| compound | symmetry | case | method | remark | result | measured |
|---|---|---|---|---|---|---|
| Bi3SbS2Te4 | R3m | - | rev-vdW-DF2 | - | hole mass (harmonic mean over directions) 0.240 m_e | - |
| epsilon-iron monosilicide | - | (110) biaxial strain, ε = -3% | HSEsol | - | calculated band gap 1.36 eV | unstrained FeSi (B20, P213): band gap 0.06 eV (approximate value) |
| Ti2FeN | P6_3/mmc | using the Hf2FeN cell parameters | r2SCAN meta-GGA | - | density of states within about 0.2 eV of the Fermi level 0.863 states/eV per atom; spin polarisation near the Fermi level 2.13 %; largest spin moment on one atom 2.966 μB; orbital moment of the most magnetic element 0.045 μB | - |
| LiVPO5 | Aem2 | - | DFT-LDA | - | calculated band gap 0.38 eV | - |
| FeCu2Ga | P4/mmm | - | PET-OMat-S (machine-learned potential) | - | elastic constant C44 79.81 GPa; Poisson's ratio (Hill average) 0.315; longitudinal speed of sound in a polycrystal 5.054 km/s; transverse speed of sound in a polycrystal 2.627 km/s; elastic Debye temperature 379.4 K | - |
| FeCo3Ni | Pmm2 | using the IrCo3Ni cell parameters | HISS | - | density of states within about 0.4 eV of the Fermi level 0.288 states/eV per atom; spin polarisation near the Fermi level -0.37 %; largest spin moment on one atom 3.346 μB | - |
| ordered Cd0.125Hg0.125Zn0.75Te | Cm | - | r2SCAN meta-GGA | - | formation energy -0.50 eV/atom | - |
| hexagonal beryllium nitride | - | - | rSCAN | - | calculated band gap 4.03 eV | Be3N2 (Ia-3): band gap 3.8 eV (film, ellipsometry) |
| cesium copper tribromide (CsCuBr3) | I4/mmm | - | MACE-MPA-0 (machine-learned potential) | - | elastic constant C11 22.26 GPa; elastic constant C12 10.04 GPa; elastic constant C13 4.68 GPa; elastic constant C33 20.94 GPa; elastic constant C44 6.41 GPa | - |
| TiCoNi2Ge2 | P4mm | - | PET-OMat-S (machine-learned potential) | doubtful: the cell is unstable against strain in DFT | bulk modulus 141 GPa | - |
| CsCl-type CoSi | Pm-3m | -1.6% uniaxial strain along [001] | GW (G0W0 from PBEsol) | - | density of states within about 0.2 eV of the Fermi level 0.828 states/eV per atom; spin polarisation near the Fermi level -57.47 % | - |
| CaLaFe4Ge4 | P4/mmm | - | HSEsol | - | calculated band gap 0.00 eV | - |
| bismuth oxyselenide (Bi2O2Se) | I4/mmm | uniaxially strained by -0.75% along [100] | OFR2 | doubtful: the result may have an error that comes from the set-up or the analysis | electron effective mass 0.17 m_e | unstrained Bi2O2Se (body-centred tetragonal, I4/mmm): electron mass 0.14 m_e (single crystal, in the basal plane, 10 K, ARPES) |
| I2Br | C2 | - | GLLB-SC | doubtful | hole mass (harmonic mean over directions) 1.024 m_e | - |
| Ge3Si2C | P3m1 | +3% uniaxial strain along [0001] | r2SCAN meta-GGA | - | density of states within about 0.4 eV of the Fermi level 0.134 states/eV per atom; energy relative to the unstrained cell 11.58 meV/atom; uniaxial stress, positive in tension 6.644 GPa | - |
| B13N2 | R-3m | - | r2SCAN meta-GGA | - | density of states within about 0.4 eV of the Fermi level 0.179 states/eV per atom | - |
| BaCu2SiTe4 | I222 | - | PET-OMat-S (machine-learned potential) | - | lowest optical phonon at the zone centre (negative if imaginary) -26.00 cm⁻¹ | - |
| Zr2FeCoNi2GaAl | Pmm2 | - | r2SCAN meta-GGA | - | density of states within about 0.2 eV of the Fermi level 0.365 states/eV per atom; spin polarisation near the Fermi level 79.40 %; largest spin moment on one atom 1.392 μB | - |
| Ca3SiO | Pnma | (010) biaxial strain, ε = +1% | N12 | doubtful | calculated band gap 0.00 eV | unstrained Ca3SiO (Pnma): band gap 0.87 eV (powder, diffuse reflectance) |
| ikunolite (Bi4S3) | - | - | r²SCAN+rVV10 | - | formation energy -0.31 eV/atom | - |
| Ba2NCl | R-3m | - | PET-OMat-S (machine-learned potential) | - | lowest optical phonon at the zone centre (negative if imaginary) 63.30 cm⁻¹ | - |
| ZrNiSi3 | P2/m | - | MACE-MPA-0 (machine-learned potential) | - | lowest optical phonon at the zone centre (negative if imaginary) 38.94 cm⁻¹ | - |
| CaAgTeF | P4/nmm | - | WC | doubtful | hole mass (harmonic mean over directions) 0.414 m_e | - |
| Ba4Pt | Pm-3m | - | r²SCAN+rVV10 | doubtful: it includes the strain energy of another functional's geometry | formation energy -0.40 eV/atom | - |
| WAlSe4 | Cmmm | - | HSE06 hybrid DFT | - | density of states within about 0.2 eV of the Fermi level 0.346 states/eV per atom | - |
| Hg3PI3 | Pm | - | TASK | - | hole mass (harmonic mean over directions) 0.265 m_e | - |
| Ni5Au | P4/mmm | - | r2SCAN meta-GGA | - | magnetic moment 0.60 μB/atom | - |
| Co2Pt2Ni3 | C2/m | uniaxially strained by +0.8% along [010] | HSE06 hybrid DFT | doubtful: it relaxed to a cell whose proportions differ from the given one's by over 8% | density of states within about 0.2 eV of the Fermi level 0.289 states/eV per atom; spin polarisation near the Fermi level -21.77 %; largest spin moment on one atom 2.352 μB; energy relative to the unstrained cell 0.260 meV/atom; uniaxial stress, positive in tension 1.066 GPa | - |
| Nb2Co3Al | P4/mmm | (110) biaxial strain, ε = +1.5% | r2SCAN meta-GGA | - | volume 13.1 Å³/atom | - |
| MnCu2TeO6 | R3 | (0001) biaxial strain, ε = -0.75% | DFT (PBEsol) | - | magnetic moment 0.27 μB/atom | - |
| MgZn5O6 | C222 | (010) biaxial strain, ε = -1.6% | DFT (PBEsol) | - | hole mass (harmonic mean over directions) 0.528 m_e; energy relative to the unstrained cell 2.096 meV/atom; mean in-plane stress, positive in tension -1.670 GPa | - |
| Y3Co2Pb3 | C2/m | using the Y3Co2Sn3 cell parameters | DFT (PBEsol) | - | density of states within about 0.2 eV of the Fermi level 0.682 states/eV per atom | - |